First-principles data

r2SCAN run on hexagonal diamond (C), (10-10)-oriented surface, 13.1 Å film, hydrogen-capped (remark: doubtful: it includes the strain energy of another functional's geometry) finished: E_surf with the bulk solid and H2 molecules as reference states = -0.668 J/m2
PBEsol+D3(BJ) run on trigonal CaAl2Ge2 in P-3m1, No. 164, (11-20)-oriented surface, 8.4 Å film (remark: doubtful: it includes the strain energy of another functional's geometry) finished: surface energy per unit area = 1.20 J/m2
PBE run on tetragonal TaTiC2 in P4/mmm, No. 123 finished: theoretical bandgap energy = 0.00 eV
SevenNet-l3i5 (machine-learned potential) run on hexagonal Fe3Ge in P63/mmc, No. 194 finished: volume per atom = 12.0 Å3/atom [experiment: volume 12.21 Å³/atom (diffraction)]
PET-OMAD-S (machine-learned potential) run on monoclinic MgGeTe3 in Pm, No. 6 finished: formation enthalpy = -0.28 eV atom⁻¹
r2SCAN run on Sn3Ge3N8 in C2, Al substituting for Ge (site 1 of 2), 1 in 6 finished: total spin moment per cell = 1 Bohr magnetons, max. atomic spin moment ms = 0.211 Bohr magnetons
PBEsol run on WMo3SeTe7 in P3m1, neutral Mo vacancy (site 1 of 3), 36-atom cell finished: theoretical gap between the highest occupied and lowest unoccupied levels = 0.000 eV
PBE+D3(BJ) run on 1T-SnSe2 in P-3m1, sheet, 1 layer finished: VBM depth below vacuum = 5.96 eV